DFT-PBE run on ordered PtGe0.5Si0.5 in P21/m, #11, +0.5% isotropic strain within the (010) plane finished: DOS near EF (about ±0.2 eV) = 0.272 states/eV per atom, total energy per atom referenced to zero strain = 0.449 meV per atom, average in-plane normal stress (+ tensile, − compressive) = 0.996 GPa
DFT-PBE run on Mn in Fm-3m, #225 (remark: doubtful) finished: density ρ = 8.497 g/cm^3, ⟨dNN⟩ = 2.476 Å, a-axis lattice constant = 3.502 Å, mean distance between the manganese site and the 12 closest atoms = 2.476 Å [measured: Mn (α, body-centered cubic, I-43m): density 7.44 g/cm³]
DFT-PBEsol run on TiGe2O6 in C2, #5, +3% uniaxial deformation along [001] finished: a-axis lattice constant = 9.464 Å, length of lattice vector b = 4.970 Å, unit-cell parameter c = 5.953 Å, density ρ = 3.430 g/cm^3, ⟨dNN⟩ = 1.755 Å, minimum first-shell coordination distance d_min of Ge = 1.741 Å
DFT (r2SCAN) run on Ba3Ti2SnO9 in P4/mmm, #123 finished: hole effective mass (harmonic mean over directions) = 1.245 m₀
AM05 run on Ag in Fm-3m finished: cell volume per atom = 16.7 Å3/atom [measured: volume 17.06 Å³/atom (diffraction)]
DFT-PBEsol run on WMoO6 in Amm2 finished: a-axis lattice constant = 7.422 Å, length of lattice vector b = 5.481 Å, unit-cell parameter c = 5.504 Å, density ρ = 5.574 g/cm^3
PBE+D3(BJ) run on PtBi2 in I4/mmm, #139 finished: cell volume per atom = 24.2 Å3/atom [measured: PtBi2 (Pa-3): volume 25.09 Å³/atom (diffraction)]
MACE-MPA-0 (machine-learned potential) run on HfMoN2 in P-6m2, #187, under 3 GPa pressure (remark: without LO-TO splitting) finished: top zone-centre optical mode = 449 cm⁻¹
DFT-PBEsol run on SrSc2HfO6 in Imm2, #44 finished: density ρ = 6.006 g/cm^3, ⟨dNN⟩ = 2.062 Å, a-axis lattice constant = 5.753 Å, length of lattice vector b = 7.933 Å, unit-cell parameter c = 5.477 Å, mean distance between the scandium site and the 6 closest atoms = 2.106 Å
PBE+U run on ordered PbHf0.5Ti0.5O3 in Fm-3m, #225, +2.25% isotropic strain within the (001) plane finished: calculated band gap = 2.24 eV
TPSS run on ordered Si0.5Ge2.5N4 in Pm, #6 finished: calculated band gap = 2.50 eV
DFT-PBEsol run on NbAs in P-6m2 finished: cell volume per atom = 17.2 Å3/atom [measured: NbAs (I41md): volume 17.39 Å³/atom (diffraction)]
DFT-PBEsol run on Sc2PbS4 in Pnma, #62, -1.2% isotropic strain within the (001) plane finished: electron band mass = 0.67 m₀
DFT (r2SCAN) run on Ru3Cu4Al3 in Pm, #6 finished: a-axis lattice constant = 4.898 Å, length of lattice vector b = 4.152 Å, unit-cell parameter c = 6.518 Å, density ρ = 8.250 g/cm^3, ⟨dNN⟩ = 2.493 Å, conventional-cell β = 104.2 deg
DFT-PBEsol run on cubic BaSi2 in P4132 (remark: without LO-TO splitting) finished: top zone-centre optical mode = 369 cm⁻¹ [measured: BaSi2 (orthorhombic, Pnma): highest zone-centre phonon 486 cm⁻¹ (film, Raman microscopy)]
DFT (r2SCAN) run on zinc blende ZnS, under 4 GPa pressure finished: cell volume per atom = 18.6 Å3/atom [measured: ZnS (F-43m) at ambient pressure: volume 19.09 Å³/atom (diffraction)]